Simulation summary

Q: What does r2SCAN give for Va_{Te}^0 (site 3 of 4) in a sheet of BiSbSeTe2 (calculated in a cell of 20 atoms)?
A: The calculated largest energy gap near the Fermi level is 0.552 eV and the calculated highest occupied to lowest unoccupied eigenvalue gap is 0.552 eV.

Task: estimate the PBE0@PBE result for a neutral Al-on-Ga antisite (site 2 of 2) in GaAlN2 (space group P3m1) (32-atom cell).
Answer: calculated largest energy gap near the Fermi level 4.732 eV and calculated highest occupied to lowest unoccupied eigenvalue gap 4.732 eV

Task: estimate the PBE+D3 result for Ga4TeSe3 (space group P3m1, no. 156).
Answer: calculated largest energy gap near the Fermi level 0.375 eV and calculated highest occupied to lowest unoccupied eigenvalue gap 0.375 eV

Experimentally, Mg0.5Zn0.5O (alloy) has a band gap of 4.5 eV (film, metastable solid solution).
Task: estimate the PBE result for Va_{Zn}^0 in MgZnO2 (magnesium zinc oxide) (space group P3m1, no. 156) (36-atom supercell at +2% (0001) epitaxial strain).
Answer: calculated largest energy gap near the Fermi level 2.082 eV and calculated highest occupied to lowest unoccupied eigenvalue gap 0.000 eV

Q: What does PBE give for Mg4ZnO5 (magnesium zinc oxide) (space group I4/m, no. 87)?
A: The calculated largest energy gap near the Fermi level is 3.105 eV and the calculated highest occupied to lowest unoccupied eigenvalue gap is 3.105 eV.

Task: estimate the HSEsol result for Va_{S}^0 (next to 1 Hg and 3 Mg) in MgHgS2 (magnesium mercury sulfide) (space group R3m, no. 160) (calculated in a cell of 28 atoms).
Answer: calculated largest energy gap near the Fermi level 2.001 eV and calculated highest occupied to lowest unoccupied eigenvalue gap 2.001 eV

Experimentally, WSe2 (P63/mmc) has a band gap of 1.2 eV (n-type).
Task: estimate the B3LYP result for 2H-WSe2 (space group P63/mmc).
Answer: calculated largest energy gap near the Fermi level 1.896 eV and calculated highest occupied to lowest unoccupied eigenvalue gap 1.896 eV

Measurements on PtO2 (P-3m1) find a band gap of 1.3 eV (film, optical).
Task: estimate the LDA result for alpha-PtO2 (space group P-3m1).
Answer: calculated largest energy gap near the Fermi level 1.207 eV and calculated highest occupied to lowest unoccupied eigenvalue gap 1.207 eV

Measurements on AgGaO2 (R-3m) find a band gap of 2.38 eV (α, delafossite).
Task: estimate the LDA result for alpha-AgGaO2 (space group R-3m, no. 166).
Answer: calculated largest energy gap near the Fermi level 0.549 eV and calculated highest occupied to lowest unoccupied eigenvalue gap 0.549 eV

Q: What does PBE0@PBE give for Va_{O}^0 (next to 1 Ga and 3 Mg) in AlGaMgO4 (aluminum gallium magnesium oxide) (space group R3m, no. 160) (calculated in a cell of 28 atoms)?
A: The calculated largest energy gap near the Fermi level is 4.780 eV and the calculated highest occupied to lowest unoccupied eigenvalue gap is 4.780 eV.

Q: What does HSE06@PBE give for a neutral Hg vacancy in Hg2SO4 (space group P2/c) (28-atom cell)?
A: The calculated largest energy gap near the Fermi level is 2.986 eV and the calculated highest occupied to lowest unoccupied eigenvalue gap is 2.986 eV.

Task: estimate the PBEsol result for Ta_{Li}^0 (site 2 of 2) in Li2TaNbO6 (lithium tantalum niobium oxide) (space group R3, no. 146) (calculated in a cell of 40 atoms).
Answer: calculated largest energy gap near the Fermi level 2.635 eV and calculated highest occupied to lowest unoccupied eigenvalue gap 0.095 eV

Task: estimate the PBEsol result for Zn_{Al} (site 4 of 4) in Al4P3As (space group Pm, no. 6) (x_Zn = 6.25%).
Answer: calculated largest energy gap near the Fermi level 1.524 eV and calculated highest occupied to lowest unoccupied eigenvalue gap 0.000 eV

Q: What does HSE06@PBE give for Se_{S} (site 2 of 6) in HfZrSnS6 (hafnium zirconium tin sulfide) (space group P3m1, no. 156) (1/24 substitution)?
A: The calculated largest energy gap near the Fermi level is 1.704 eV and the calculated highest occupied to lowest unoccupied eigenvalue gap is 1.704 eV.

Q: What does PBEsol give for zircon-type BNbO4?
A: The calculated largest energy gap near the Fermi level is 2.621 eV and the calculated highest occupied to lowest unoccupied eigenvalue gap is 2.621 eV.

Task: estimate the HSE06@PBE result for Se_{i}^0 in Zn6S5Se (space group P3m1, no. 156) (calculated in a cell of 36 atoms).
Answer: calculated largest energy gap near the Fermi level 1.895 eV and calculated highest occupied to lowest unoccupied eigenvalue gap 1.895 eV

Task: estimate the B3LYP result for Va_{O}^0 (site 1 of 4) in Mg4HfTiO8 (magnesium hafnium titanium oxide) (space group P2221, no. 17) (calculated in a cell of 28 atoms).
Answer: calculated largest energy gap near the Fermi level 3.153 eV and calculated highest occupied to lowest unoccupied eigenvalue gap 2.026 eV

Task: estimate the HSE06 result for Ba substituting for Th in ThCN (space group C2/m) (1 in 8) (remark: doubtful).
Answer: calculated largest energy gap near the Fermi level 2.223 eV, net magnetic moment of the simulation cell (spin only) 1.999 Bohr magnetons and highest spin moment of any atom 0.240 Bohr magnetons

Q: What does LDA give for Sr substituting for K in KB3H3 (space group Fm-3m) (1 in 8) (remark: doubtful: the moment doesn't fit the electron count, so bands are partly filled on this k-mesh)?
A: The calculated largest energy gap near the Fermi level is 4.298 eV and the calculated highest occupied to lowest unoccupied eigenvalue gap is 0.000 eV.

Q: What does WC give for Si6Ge5Sn (space group P1)?
A: The calculated largest energy gap near the Fermi level is 0.289 eV and the calculated highest occupied to lowest unoccupied eigenvalue gap is 0.289 eV.

Q: What does PBEsol give for Ga substituting for Si (site 1 of 2) in YSi2NbO8 (space group I-4m2) (25% Ga)?
A: The calculated largest energy gap near the Fermi level is 2.372 eV and the calculated highest occupied to lowest unoccupied eigenvalue gap is 0.000 eV.

Task: estimate the RPBE result for W_{Bi}^0 (site 2 of 2) in Bi2ZrWO8 (bismuth zirconium tungsten oxide) (space group C2, no. 5) (calculated in a cell of 24 atoms) (remark: doubtful).
Answer: calculated largest energy gap near the Fermi level 1.507 eV

Measurements on undoped LiF (Fm-3m) find a band gap of 13.6 eV (direct).
Q: What does PBE give for F_{i}^0 in rocksalt LiF (calculated in a cell of 32 atoms)?
A: The calculated largest energy gap near the Fermi level is 7.238 eV and the calculated highest occupied to lowest unoccupied eigenvalue gap is 1.295 eV.

Q: What does HSE06@PBE give for Ge_{Si}^0 in Ru4GeSi3 (space group R3, no. 146) (calculated in a cell of 32 atoms)?
A: The calculated largest energy gap near the Fermi level is 0.642 eV and the calculated highest occupied to lowest unoccupied eigenvalue gap is 0.642 eV.